Computed values

* Mg2Hg3Te5 (Imm2, #44): DFT-PBE V/N 36.5 Å^3/atom
* hcp Mg (P63/mmc, #194): RPBE V/N 23.6 Å^3/atom; vs experiment: volume 23.24 Å³/atom (diffraction)